ordered Ge0.25Si0.75 (space group P3m1, no. 156), +1.2% biaxial strain parallel to (0001) | PBEsol | strain perpendicular to the (0001) plane: -0.382 %
MoCrO6 (space group Imma, no. 74), under an applied pressure of 4.5 GPa | r²SCAN | lattice constant a: 7.155 Å | b-axis lattice constant: 7.127 Å | lattice constant c: 8.164 Å | mass density: 3.892 g/cm3 | average nearest-neighbor distance: 1.723 Å | ⟨d⟩ from the Cr site to its 6 NNs: 1.849 Å
ZrSSe, sheet, on the lattice of SnSSe | LDA | ionization potential (IP): 6.03 eV
ZnSiCl6 (space group R-3, no. 148) | MACE-MPA-0 (machine-learned potential) | minimum optical phonon frequency ω_min at the Γ point (imaginary modes negative): 38.53 cm⁻¹
Cu2CdSnO4 (space group C2/m) | PBEsol | atomic volume: 13.9 Å^3/atom
chromium trichloride, ultrathin sheet | HSE06 | calculated bandgap: 4.11 eV
PtZrGe (space group F-43m, no. 216) | PET-MAD-S 1.6+D3(BJ) (machine-learned potential) (remark: without LO-TO splitting) | top zone-centre optical mode: 210 cm⁻¹
zincblende gallium(III) nitride (space group F-43m, no. 216), +2.25% axial strain in the [111] direction | LDA | atomic volume: 11.7 Å^3/atom; vs measured: unstrained GaN (P63mc): volume = 11.52 Å³/atom (diffraction)
GaAl6As6Bi (space group R3m, no. 160) | MACE-MPA-0 (machine-learned potential) | E_f: -0.37 eV per atom
ordered Cd0.125Zn0.875Te (space group R3m, no. 160), +2% biaxial strain parallel to (0001) | PBE | atomic volume: 31.2 Å^3/atom
ordered Ba0.5Sr0.5ZrO3 (space group Amm2, no. 38), +4.5% biaxial strain parallel to (001) | PBE (remark: doubtful) | harmonic average of the effective mass of holes over crystal directions: 1.276 m_e
InBAsSb (space group P3m1, no. 156) | PET-MAD-S 1.6 (machine-learned potential) | atomic volume: 23.0 Å^3/atom